In the lab, CdO (Fm-3m) shows a density of 8.15 g/cm³ (293 K, crystalline) and a = 4.7 Å.
Q: What does PBEsol give for CdO in Fm-3m?
A: The crystallographic density D_x is 8.200 g/cm^3, the average nearest-neighbor distance ⟨d_NN⟩ is 2.351 Å, the lattice parameter a is 4.703 Å and the average Cd-site bond length (6 nearest neighbors) is 2.351 Å.

Q: What does PBE give for Al3As2Sb in Imm2?
A: The average electron effective mass is 0.35 mₑ.

Task: estimate the LDA result for Ga2Al2AsSb3 in R3m, No. 160 (-2.25% strain applied along the [0001] axis).
Answer: elastic strain energy 4.590 meV/atom and uniaxial stress (tension positive) -2.452 GPa

In experiments on NbAs (I41md), the volume is 17.39 Å³/atom (diffraction).
Task: estimate the PET-OMAD-S (machine-learned potential) result for NbAs in I41md, No. 109.
Answer: volume 17.2 Å³ per atom

Task: estimate the PBEsol result for YGa2N3 in Cm, No. 8.
Answer: volume 13.4 Å³ per atom

Task: estimate the vdW-DF-cx result for trigonal Se in P3221, No. 154 (+1% (0001) biaxial strain, out-of-plane dimension fixed).
Answer: elastic strain energy 0.812 meV/atom and ⟨σ_∥⟩ (tension positive) 0.491 GPa

Q: What does PET-MAD-S 1.6 (machine-learned potential) give for LaLi2 in P6/mmm, No. 191?
A: The formation energy is 0.08 eV/atom.

When unstrained BP (zinc blende, F-43m) is measured, the highest zone-centre phonon is 794 cm⁻¹ (300 K, Raman scattering).
Task: estimate the MACE-MPA-0 (machine-learned potential) result for zinc blende BP in F-43m, No. 216 (+1.5% biaxial strain parallel to (001)) (remark: without LO-TO splitting).
Answer: highest-frequency Γ mode without LO–TO splitting 487 cm⁻¹

Q: What does Stillinger-Weber (force field) give for Zn4TeSe3 in P-43m, No. 215 (pressure: 8 GPa)?
A: The volume is 22.0 Å³ per atom.

Q: What does PBEsol give for Zr4CP4 in I4/mmm, No. 139?
A: The volume is 23.6 Å³ per atom.

Task: estimate the PBE result for ScBiAl2O6 in R3, No. 146 (-0.8% strain applied along the [0001] axis).
Answer: mean transverse normal strain 0.122 %

Q: What does PET-OMat-S (machine-learned potential) give for SnSi5C6 in P3m1, No. 156?
A: The Hill shear modulus is 158.9 GPa, the VRH-averaged elastic modulus E is 369.9 GPa, the elastic stiffness coefficient c11 is 402.8 GPa, the elastic stiffness coefficient c12 is 88.42 GPa, the elastic stiffness coefficient c13 is 45.93 GPa and the elastic stiffness coefficient c33 is 485.6 GPa.

Q: What does PBEsol give for a sheet of SnO (remark: doubtful)?
A: The cell parameter along the b axis is 3.769 Å.

Q: What does LDA give for Pb4C3Ge in P3m1?
A: The DOS within ~0.2 eV of E_F is 0.295 states/eV per atom.

Experiment gives BiFeO3 (R3c) a volume of 12.40 Å³/atom (10 K, diffraction).
Task: estimate the SevenNet-l3i5 (machine-learned potential) result for rhombohedral BiFeO3 in R3c (remark: not the ground state).
Answer: volume 12.9 Å³ per atom

Q: What does PET-MAD-S 1.6+D3(BJ) (machine-learned potential) give for CdZnSeTe in Pm, No. 6?
A: The volume is 28.0 Å³ per atom.

Task: estimate the PBE result for TiSiO4 in Cmmm, No. 65 (remark: doubtful).
Answer: average ε_∞ 5.751 and directionally averaged long-wavelength refractive index 2.398

Task: estimate the PBE+D3(BJ) result for Al4Se3S in P3m1 (-3% biaxial strain in the (0001) plane).
Answer: frequency of the lowest Γ-point optical mode (negative values denote imaginary frequencies) 21.93 cm⁻¹ and average ε_∞ 6.891

Task: estimate the PET-OMat-S (machine-learned potential) result for Sc3AlN4 in R-3m, No. 166 (-1% strain applied along the [11-20] axis).
Answer: elastic strain energy 1.173 meV/atom and uniaxial stress (tension positive) -3.512 GPa

Task: estimate the r2SCAN result for Ti6MgAlC2 in P4/mmm.
Answer: formation energy -0.57 eV/atom

Q: What does PBE give for Ru3Ni2 in Immm, No. 71?
A: The DOS within ~0.2 eV of E_F is 1.404 states/eV per atom.

Task: estimate the PBE result for CdSiAs2 in I-42d (on the lattice of ZnSiAs2) (remark: doubtful).
Answer: static dielectric constant ε_0 14.5

Q: What does MACE-MPA-0 (machine-learned potential) give for Sc2BiAlO6 in Cm?
A: The volume is 12.1 Å³ per atom.

Q: What does PBE give for YRu2Si2 in I4/mmm (at 12 GPa)?
A: The DOS within ~0.2 eV of E_F is 0.508 states/eV per atom.